First-principles data

LDA run on α-Fe finished: mean atomic volume = 10.4 Å³ per atom [measured: volume = 11.84 Å³/atom (diffraction)]
r2SCAN+rVV10 run on ThCr2Si2-type BaRh2As2 in I4/mmm finished: density of states within about 0.4 eV of the Fermi energy = 0.665 states/eV per atom
r2SCAN-L run on Ta2W3C5 in P-6m2, Nb at the Ta position, 25% Nb finished: density of states within about 0.4 eV of the Fermi energy = 0.437 states/eV per atom
SevenNet-0 (machine-learned potential) run on Cs4IrSO3 in Cm finished: θD^el = 129.1 K
HISS run on VW5Mo6 in Immm finished: density of states within about 0.4 eV of the Fermi energy = 0.335 states/eV per atom
vdW-DF3-opt2 run on PtNiZn3 in C2/c finished: calculated energy band gap = 0.00 eV
HISS run on ordered InSe0.5S0.5 in P63mc, 2D sheet, 4 layers finished: calculated minimum vertical band gap = 2.023 eV
HSE06 run on Ba3CaTe4 in P2/c, Se substituting for Te (next to 4 Ba and 2 Ca), 12.5% Se finished: calculated width of the largest electronic gap close to EF = 2.327 eV, calculated energy gap between occupied and unoccupied states = 2.327 eV